nickel (Ni) | DFT (r2SCAN) | volume: 11 Å^3/atom; vs experiment: volume 10.94 Å³/atom (293 K, diffraction)
scandium indium gallium nitride Sc2InGaN4 in No. 156, P3m1 atomic arrangement with 10% mixed pairs | PET-OMat-S (machine-learned potential) | volume: 14 Å^3/atom
Ti3C2Ge MAX phase | DFT-PBEsol | volume: 12 Å^3/atom
Ag2Cu3NiSn2 in Pm, -3% biaxial strain in the (100) plane | DFT-PBE | volume: 16 Å^3/atom
lead mercury zinc selenide Pb6HgZnSe8 in No. 10, (001) in-plane biaxial strain of +1.2% | GFN1-xTB (tight binding) | volume: 25 Å^3/atom
γ-silicon nitride in No. 227, at a pressure of 8 GPa | PET-OMat-S (machine-learned potential) | volume: 8 Å^3/atom; vs experiment: Si3N4 (P63/m) at ambient pressure: volume 10.40 Å³/atom (295 K, diffraction)
cadmium mercury selenide Cd5HgSe6 in No. 8, -2.4% strain applied along the [100] axis | Stillinger-Weber (force field) | volume: 27 Å^3/atom
Y2Se2HI in No. 25 | DFT-PBEsol | volume: 23 Å^3/atom
FeGeSi in No. 46, treated as non-magnetic | DFT-PBEsol | volume: 13 Å^3/atom
Hf4SnGeSi2O16 in No. 115, +0.8% strain applied along the [001] axis | MACE-MPA-0 (machine-learned potential) | volume: 12 Å^3/atom
Pb7S4Se3 in No. 166, R-3m atomic arrangement with 43% mixed pairs | DFT-PBE | volume: 29 Å^3/atom
Ir-Ag-Cu compound Ir3Ag2Cu in No. 156 | DFT-PBE | volume: 15 Å^3/atom
fluorite-type Al2Cu in No. 225 | DFT-PBEsol | volume: 16 Å^3/atom; vs experiment: Al2Cu (I4/mcm): volume 14.96 Å³/atom (diffraction)
Ta2WMoC4 in Amm2 | PET-OMat-S (machine-learned potential) | volume: 11 Å^3/atom
WMoN2 in P63/mmc | DFT-PBE | volume: 10 Å^3/atom
Ti-Cu-Al compound Ti2CuAl in No. 123 | EAM (force field) | volume: 16 Å^3/atom